marcasite-type FeSe2 (space group Pnnm)
functional: LDA
lattice constant a: 4.685 Å
cell length b: 5.644 Å
unit cell dimension c: 3.517 Å
measured: a = 4.804, b = 5.784, c = 3.586 Å (diffraction, on the paper's own axes)

chalcopyrite AgFeSe₂ (space group #122)
functional: AM05
lattice constant a: 5.794 Å
unit cell dimension c: 10.872 Å

C15 ZrZn₂ (space group #227)
functional: BLYP
lattice constant a: 7.518 Å
measured: a = 7.393 Å

Bi₆Cu₃S₁₀I (space group #62)
functional: r2SCAN-L
lattice constant a: 17.632 Å
cell length b: 4.009 Å
unit cell dimension c: 27.535 Å
measured: a = 17.476, b = 4.008, c = 27.391 Å (296 K, diffraction, on the paper's own axes)

holmium cobalt oxide HoCoO₃ (space group #62)
functional: HSE06+D3
lattice constant a: 5.335 Å
cell length b: 7.266 Å
unit cell dimension c: 5.060 Å
measured: a = 5.416, b = 7.375, c = 5.144 Å (diffraction, on the paper's own axes)

vanadium oxide V₆O₁₃ (space group #12)
functional: GGA-PBEsol
lattice constant a: 11.782 Å
cell length b: 3.659 Å
unit cell dimension c: 10.040 Å
lattice angle β: 100.75 deg
measured: a = 11.922, b = 3.68, c = 10.138 Å (on the paper's own axes)

CsCl-type HfRu
functional: vdW-DF-cx
lattice constant a: 3.209 Å
measured: a = 3.233 Å (diffraction)

rhenium phosphide Re₂P (space group #62)
functional: HSEsol
lattice constant a: 5.480 Å
cell length b: 2.916 Å
unit cell dimension c: 9.947 Å
measured: a = 5.54, b = 2.939, c = 10.04 Å (diffraction, on the paper's own axes)